Computed values

At the DFT (PBEsol) level, a freestanding sheet of WTaS$_4$ (-1.5% uniaxial strain in its plane, at right angles to a shortest lattice vector) shows a theoretical band gap of 0.00 eV.

At the DFT (PBEsol) level, β-Ge3N4 (P63/m) (remark: without LO-TO splitting) shows a top optical phonon of 890 cm-1. Measurements on Ge3N4 (Fd-3m) find a highest zone-centre phonon of 856 cm⁻¹ (powder, Raman spectroscopy).

At the rev-vdW-DF2 level, MoNbTe$_4$ (P$\bar{6}$m2, hexagonal) (+2.4% biaxial strain in the (0001) plane) shows a strain normal to the (0001) plane of -1.261 %.

According to RPBE, Cd$_4$MgSe$_2$Te$_3$ (I$\bar{4}$m2, tetragonal) has a theoretical smallest direct gap of 0.786 eV.

According to PBE0, RbO$_3$Cl (R3m, rhombohedral) (+0.8% uniaxial strain along [1-100]) has a theoretical smallest direct gap of 7.761 eV.

At the DFT (PBEsol) level, SnSi3O8 (C2/m) (+1% biaxial strain in the (010) plane) shows an energy relative to the unstrained cell of 2.176 meV/atom and a mean in-plane stress, positive in tension of 4.244 GPa.

According to DFT (PBE), In$_2$NAs (R3m, rhombohedral) (+3% biaxial strain in the (11-20) plane) has a density of states within about 0.2 eV of the Fermi level of 0.214 states/eV per atom, an energy relative to the unstrained cell of 13.70 meV/atom and a mean in-plane stress, positive in tension of 3.101 GPa.

According to PET-MAD-S 1.6 (machine-learned potential), AgLiF$_2$ (Cm, monoclinic) (-1.6% uniaxial strain along [100]) has an energy relative to the unstrained cell of 0.527 meV/atom and a uniaxial stress, positive in tension of -0.889 GPa.

At the DFT (PBE) level, GeSiO$_4$ (P2$_1$/c, monoclinic) (+2.4% biaxial strain in the (010) plane) shows a longest distance from Si to its first shell of neighbours of 1.874 Å and a strain normal to the (010) plane of -2.228 %.

At the PBE+D3(BJ) level, wurtzite SiC (started as wurtzite) shows a theoretical smallest direct gap of 3.985 eV. When SiC (3C, F-43m) is measured, the smallest direct gap is 6.0 eV (298 K).

According to DFT (PBE), ZrAl$_2$SrO$_6$ (P4/mmm, tetragonal) has an energy of formation of -2.89 eV/atom.

At the DFT (PBE) level, SiGe$_7$ (Pmm2, orthorhombic) shows an energy of formation of 0.01 eV/atom.

According to DFT (PBE), příbramite (CuSbSe2) (Pnma) (-2% biaxial strain in the (010) plane) has a volume of 23.9 Å³/atom.

According to PBEsol+D3, Zn$_2$SeTe (P3m1, trigonal) has a volume of 25.2 Å³/atom.

According to r2SCAN meta-GGA, RuO2 (Pa-3) has a bulk modulus of 312 GPa. Measurements on it find a bulk modulus of 399 GPa (cubic Pa-3).

At the DFT (PBE) level, WMn2P12 (C2/c) shows a net moment of 0.00 μB/atom.